AsS₂ in No. 4, point defect Mo_As by r2SCAN+rVV10, against HSE06's band edges => donor CTL below the CB minimum 1.28 eV, acceptor level above the VBM 1.29 eV, deepest defect energy level (above the VBM or below the CBM, whichever is closer) 0.78 eV
Ho₂PbPd₂(100) surface in No. 127 by r2SCAN => work function φ 3.2 eV
Zr2Sb in I4/mmm by r2SCAN => heat of formation -0.7 eV atom⁻¹
cobalt rhodium oxide (CoRh₂O₄) in No. 227, (111) surface, slab: large by RPBE => RPBE Ead(OH) -0.33 eV
potassium pentafluorotellurate(IV) (KTeF₅) in No. 57 by r2SCAN => mean atomic volume 17 Å^3/atom [lab value: volume = 17.39 Å³/atom (diffraction)]
HfTi3N in C2/m, (31-2) surface by r2SCAN (remark: on (31−2), nearest to Ti) => r2SCAN H₂O* dissociation barrier 0.12 eV, H₂O dissociation TS energy (r2SCAN) -0.844 eV
CuNe₆₃ in No. 225 by rev-vdW-DF2 => heat of formation 0.0 eV atom⁻¹
BaPSn(111) surface in No. 129 by r2SCAN => surface energy σ 0.5 J/m^2
Li₄Se₈Sn₃ in No. 12 by r2SCAN => calculated energy band gap 0.1 eV
NSc₂Ti in No. 71 by r2SCAN => heat of formation -1.0 eV atom⁻¹
HgMg₄S₅ in No. 36 by HSE06 => mean atomic volume 23 Å^3/atom
Bi₁₄O₂₄S in No. 8, point defect Cu_Bi by the study of a defect in DD-RSH-CAM (on r2SCAN's structures) => DD-RSH-CAM acceptor ionisation energy of the defect, measured from the valence band edge 0.44 eV, DD-RSH-CAM depth of the defect's deepest level from the nearer band edge 0.44 eV
CdAsP in P41212 by r2SCAN+rVV10 => K0 58 GPa
ZnTiF6 in R-3 by r2SCAN0 => magnetization M 0.0 μB/atom
N₂OZr₈ in No. 12 by r2SCAN => density ρ 6.66 g/cm3, formation energy with respect to competing phases 10 meV atom⁻¹, E_coh per atom 6.57 eV atom⁻¹, D(EF) 0.58 per eV per atom
Cu₁₆Fe₇PdSe₃₂Sn₈ in No. 121 by r2SCAN => mean atomic volume 23 Å^3/atom
Ag₃Zn(201) surface in No. 64 by r2SCAN => r²SCAN adsorption energy E_ads of molecularly adsorbed H₂O -0.29 eV
Ni4Al3Si in Im-3m by r2SCAN => mean atomic volume 11 Å^3/atom
vanadium disulfate (V(SO₄)₂) in No. 1 by r2SCAN+U => mean atomic volume 13 Å^3/atom
Re₂TiW in No. 225 by LDA => mean atomic volume 15 Å^3/atom
Ga2AlSb3 in I-4m2, (116) surface by r2SCAN => ionization potential 4.8 eV
La₃MgN(210) surface in No. 221 by PBEsol => surface energy σ 1.0 J/m^2
C₂HfTa₂ in No. 71, dilute limit of S doping by r2SCAN => C-site substitutional solution enthalpy of S -0.27 eV, solution energy of S on the C site at saturation 2.98 eV, ΔV per S-for-C substitution 8.2 Å³
CdN₂Si(110) surface in No. 122 by r2SCAN+rVV10 => ionization potential 5.8 eV
LaO₆PdSb in No. 149 by r2SCAN => heat of formation -1.9 eV atom⁻¹
CdInPS in No. 160 by HSE06 => calculated energy band gap 1.5 eV
N₂ScTi in No. 166, neutral point defect V_N, N-rich limit by r2SCAN => formation enthalpy 3.8 eV
Ni6CuAl in Fm-3m by r2SCAN => magnetization M 0.4 μB/atom
Na₂Se₃Zn₂(010) surface in No. 15 by r2SCAN+rVV10 => surface energy σ 0.4 J/m^2
LiAg26F27 in Fm-3m by r2SCAN => heat of formation -1.2 eV atom⁻¹
Ni5AsSe2 in I4/mmm by r2SCAN+rVV10 => density ρ 7.59 g/cm3, formation energy with respect to competing phases 23 meV atom⁻¹, E_coh per atom 4.39 eV atom⁻¹, D(EF) 0.71 per eV per atom
Fe₂Zn₃(001) surface in No. 139 by r2SCAN => surface energy σ 1.1 J/m^2